DFT results

Within DFT-PBEsol, a (101̄1) slab of ilmenite-type calcium tin oxide (9.1 Å film) is found to have a CBM depth below vacuum of 2.9 eV.
Rb incorporated on the Ba sublattice in rhombohedral Ba₂Pt₆GaGe (space group R3̄m) (1 in 6) was studied in BEEF-vdW, where its substitution energy E_sub equals 2.0 eV.
A (100) slab of tetragonal TiTa (space group P4/nmm) (11.4 Å film) was studied in DFT-r2SCAN, where its density of states within about 0.2 eV of the Fermi energy equals 1.492 states/eV per atom.
Sc5SiSe2S2 (space group C2/m) was studied in MS1 (remark: doubtful: it includes the strain energy of another functional's geometry), where its mixing energy relative to Sc₅SiSe₄ and Sc₅SiS₄ in the I4/m structure equals 9.472 meV/atom.
Within PET-OMat-S (machine-learned potential), VCr2C2 (space group Cmc21) is found to have a cell volume per atom of 9 A^3/atom. In the lab, VCr2C2 (Cmcm) shows a volume of 9.27 Å³/atom (diffraction).
Within DFT-r2SCAN, tetragonal Ba₂NbO₄ (space group I4/mmm) is found to have a cell parameter a of 4.107 Å, a unit cell dimension c of 13.36 Å, a theoretical density of 6.362 g/cm³, an average nearest-neighbor distance of 2.231 Å and a smallest interatomic separation of 2.050 Å.
Within DFT-r2SCAN, a (110) slab of tetragonal Sr₂Ca (space group I4/mmm) (5.8 Å film) is found to have a density of states within about 0.2 eV of the Fermi energy of 1.161 states/eV per atom.
Within BEEF-vdW, the (10-10) surface of Pd2Sn (space group P-62m) (6.4 Å film) is found to have a calculated band gap of 0.0 eV. In experiments on bulk Pd2Sn (C37, Pnma), the band gap is 0 eV (a metal, no gap).
As incorporated on the Si sublattice in trigonal LaGa₂Si₂ (space group P3̄m1) (1 in 18) was studied in r²SCAN+SOC, where its density of states within about 0.4 eV of the Fermi energy equals 0.355 states/eV per atom.
Na incorporated on the Zn sublattice in chalcopyrite zinc silicon phosphide (space group I4̄2d) (1 in 8) was studied in GAM, where its net spin magnetisation per cell equals 0.999 μB and its largest local spin magnetic moment μ_spin equals 0.101 μB.
Within DFT-HSE06, a (100) slab of tetragonal CsKPdH₄ (space group I4̄m2) (15.2 Å film) is found to have an ionization potential (IP) of 5.2 eV.
Within DFT-HSE06, hexagonal FrYO₂ (space group P6₃/mmc) is found to have a calculated lowest direct bandgap of 4.300 eV.